Calculated properties

NiCoSi2 (space group No. 25)
functional: PBEsol
average volume per atom: 11 Å³ per atom

HfTi2CN2 (space group I4mm)
functional: PBE
average volume per atom: 11 Å³ per atom

GaAl3As2Sb2 (space group No. 6)
functional: AM05
average volume per atom: 26 Å³ per atom

Cu2O (space group Pn-3m)
functional: SevenNet-l3i5 (machine-learned potential)
average volume per atom: 13 Å³ per atom
experimental value: volume 12.97 Å³/atom (diffraction)

ordered In0.75Ga0.25N (space group No. 215)
functional: PBEsol
average volume per atom: 14 Å³ per atom

K2ClBr (space group R-3m)
functional: PBE
average volume per atom: 35 Å³ per atom

B20 MnSi
functional: PBE
average volume per atom: 12 Å³ per atom
experimental value: volume 11.82 Å³/atom (diffraction)

ordered MnGa0.5Al0.5 (space group No. 47)
functional: PBE
average volume per atom: 13 Å³ per atom

Sn3ZrSe8 (space group No. 164)
functional: optB88-vdW
average volume per atom: 27 Å³ per atom

Pd3Ir (space group No. 164)
functional: PET-OMat-S (machine-learned potential)
average volume per atom: 15 Å³ per atom

ordered Hf0.5Zr0.5O2 (space group No. 7)
functional: SevenNet-l3i5+D3(BJ) (machine-learned potential)
average volume per atom: 11 Å³ per atom

ordered AuBr0.5Cl0.5 (space group No. 119)
functional: PET-MAD-S 1.6+D3(BJ) (machine-learned potential)
average volume per atom: 26 Å³ per atom

Al2SnO4 (space group No. 40)
functional: r2SCAN
average volume per atom: 14 Å³ per atom

Cs2GeCS (space group No. 187)
functional: MACE-MPA-0 (machine-learned potential)
average volume per atom: 29 Å³ per atom

Se (space group No. 5)
functional: PBE
remark: doubtful: it relaxed to a cell whose proportions differ from the given one's by over 8%
average volume per atom: 30 Å³ per atom
experimental value: Se (P21/c): volume 30.13 Å³/atom (diffraction)

CdHgZn2S4 (space group Cm)
functional: PBEsol
average volume per atom: 22 Å³ per atom